Computed values

Within PET-MAD-S 1.6 (machine-learned potential), MoAs2 (C2/m) (+1.6% biaxial strain in the (001) plane) is found to have a volume of 17.6 Å³/atom. In experiments on unstrained MoAs2 (C2), the volume is 16.77 Å³/atom (diffraction). F₆HgInMo (P312, no. 149) (on the lattice of MoZnInF6) was studied in r2SCAN, where its net magnetic moment equals 0.33 μB/atom. Within r2SCAN, Pt₂Si₂Y (I4/mmm, no. 139) is found to have a lowest optical phonon at the zone centre (negative if imaginary) of 57.51 cm⁻¹. Within PET-OMat-S (machine-learned potential), AlAs₃In₅P₃ (P3m1, no. 156) (remark: without LO-TO splitting) is found to have a highest zone-center phonon frequency of 345 cm-1. Within AM05, MgSe₃Zn₂ (Imm2, no. 44) is found to have a hole mass (harmonic mean over directions) of 0.314 m_e. Within PBEsol, AsCoZr (F4̄3m, no. 216) is found to have a formation energy of -0.94 eV/atom. Nb₃Ta₄ (P6/mmm, no. 191) (-2.4% biaxial strain in the (0001) plane) was studied in MACE-MPA-0 (machine-learned potential), where its lowest optical phonon at the zone centre (negative if imaginary) equals 80.27 cm⁻¹. Au₂S₃Si (Cmc2₁, no. 36) was studied in r2SCAN+D3(BJ)-ATM, where its formation energy equals -0.42 eV/atom. Within LDA, CaH₆Mg₂ (P4/mmm, no. 123) (+2.4% biaxial strain in the (110) plane) (remark: without LO-TO splitting) is found to have a highest zone-center phonon frequency of 1638 cm-1. ZnInGaS4 (I-4) (on the lattice of ZnInGaSe4) was studied in r2SCAN, where its mean distance to the nearest neighbour equals 2.377 Å and its mean distance from the S site to its 3 nearest neighbours equals 2.426 Å. Within PET-OMat-S (machine-learned potential), D019 Fe₃Ga (P6₃/mmc, no. 194) (+1.6% uniaxial strain along [0001]) (remark: without LO-TO splitting) is found to have a highest zone-center phonon frequency of 283 cm-1. Within PBEsol, NbPSiW (Imm2, no. 44) is found to have a volume of 15.2 Å³/atom. AuMg₄Tl (I422, no. 97) was studied in r2SCAN (remark: without LO-TO splitting), where its highest zone-center phonon frequency equals 254 cm-1. Within r2SCAN, rutile-type IrO₂ is found to have a density of states within about 0.2 eV of the Fermi level of 0.472 states/eV per atom, a Drude plasma energy (mean over directions) of 3.909 eV, a Drude plasma energy (in the basal plane) of 4.233 eV, a Drude plasma energy (along c) of 3.161 eV, a resistivity times mean free path, ρλ (mean over directions) of 12.02 10⁻¹⁶ Ω m² and a resistivity times mean free path, ρλ (in the basal plane) of 10.68 10⁻¹⁶ Ω m². Hg₂MgS₅Zn₂ (R3m, no. 160) was studied in HSE06, where its computed band gap equals 1.70 eV. Al₇As₃P₂Sb₂ (R3m, no. 160) was studied in HSE06, where its volume equals 23.9 Å³/atom. GaAl5SbAs5 (P3m1) (-1.5% biaxial strain in the (0001) plane) was studied in HSE06, where its strain normal to the (0001) plane equals 0.660 %. Cd3Mg2STe4 (Imm2) was studied in HSE06, where its mean electron effective mass equals 0.16 m_e. Within BEEF-vdW, Bi₃Cd₃In₃S₂Se (Cm, no. 8) is found to have a volume of 34.8 Å³/atom. AlInS₄Zn (I4̄, no. 82) (-1.5% biaxial strain in the (100) plane) was studied in r2SCAN, where its volume equals 22.4 Å³/atom. InIr₂Mg (P4/mmm, no. 123) was studied in r2SCAN, where its density of states within about 0.2 eV of the Fermi level equals 0.269 states/eV per atom, its mean Fermi velocity equals 9.095 10⁵ m/s, its Drude plasma energy (mean over directions) equals 6.428 eV, its Drude plasma energy (in the basal plane) equals 6.392 eV, its Drude plasma energy (along c) equals 6.501 eV and its resistivity times mean free path, ρλ (mean over directions) equals 11.69 10⁻¹⁶ Ω m². CoCu₂O₄Sr (P4/mmm, no. 123) was studied in optB86b-vdW, where its density of states within about 0.2 eV of the Fermi level equals 0.705 states/eV per atom, its spin polarisation near the Fermi level equals -77.60 % and its largest spin moment on one atom equals 1.310 μB. AgBaCuS₃SeSn (P1, no. 1) was studied in HSE06 (remark: doubtful: the cell and its end members may not have kept one structure), where its energy of mixing from BaAg2SnS3Se and BaCu2SnS3Se in the P1 structure equals 3.741 meV/atom. AgS₂Sc (C2, no. 5) was studied in mBJ, where its mean electron effective mass equals 0.80 m_e.